First-principles data

Sr2Sn(001)/GaP(100) heterostructure | r²SCAN+rVV10 with HSE06 band edges | valence-band edge of Sr2Sn above that of GaP: 1.02 eV | conduction-band edge of Sr2Sn above that of GaP: -0.666 eV
tetragonal lithium zinc oxide Li2Zn3O4 (P-4m2) | r²SCAN | ΔHf: -1.7 eV atom⁻¹
Lu2Hf4Ga3C3 (Cmcm), (110) surface | r²SCAN | electron work function: 2.9 eV
R-3m KBiS2(10-14) on Imma Zn2SnO4(100) [spinel (110)] | r²SCAN+rVV10 | work of separation: 1.09 J/m2 | d_min (film–substrate): 2.18 angstrom | dipole potential step across the interface: -0.189 eV
SiO2(100) [P4_12_12]/AlGaAs2(100) [zincblende (110)] heterostructure | r²SCAN+rVV10 with HSE06 band edges | valence-band edge of SiO2 above that of AlGaAs2: -3.98 eV | conduction-band edge of SiO2 above that of AlGaAs2: 1.82 eV
Ag(111)/TaN-terminated ε-TaN-structured TaN(11−21) interface | r²SCAN+rVV10 | work of separation: 1.99 J/m2 | metal–substrate work of adhesion Wa (not exceeding 2σ_metal): 1.99 J/m2 | angle of contact: 52.8 degrees | separation between the metal and substrate slabs: 2.38 angstrom
D022-type AlNi3 | r²SCAN (remark: the magnetic order is undecided) | site magnetic moment (max.): 0.40 μB | net magnetization: 0.21 T | magnitude of the spin polarization at the Fermi level: 71 % | magnetic energy difference ΔE = E_other − EFM (lowest-energy other order): 3 meV per magnetic atom; vs experimental value: AlNi3 (Pm-3m): saturation moment per atom = 0.0563 μB (magnetization measurement); AlNi3 (cubic Cu3Au type (L1_2), Pm-3m): ordered moment = 0.075 μB (for Ni, magnetisation)
cubic intermetallic Ni2TaAl (Fm-3m) | r²SCAN | ΔHf: -0.5 eV atom⁻¹
Ag on InGaAs2(001) | r²SCAN | specific interfacial energy: 0.794 J/m2
Ge(100) covered by NbSi2(0001), coincidence cell 3 | r²SCAN+rVV10 with HSE06 band edges (remark: this method failed a lab check: a barrier's change between two metals on one substrate) | barrier height ΦBn: 0.656 eV | barrier height ΦBp: 0.0145 eV
Mg2PN3(100) with a TiSi2(010) [Fddd] overlayer | r²SCAN+rVV10 (remark: this method failed a lab check: work of separation) | work of separation: 1.21 J/m2
1L-MoS2/VSe2 | r²SCAN+rVV10 with HSE06 band edges (remark: this method failed a lab check: a barrier's change between two contacts, against spectra) | barrier height ΦBn: 0.973 eV | barrier height ΦBp: 1.10 eV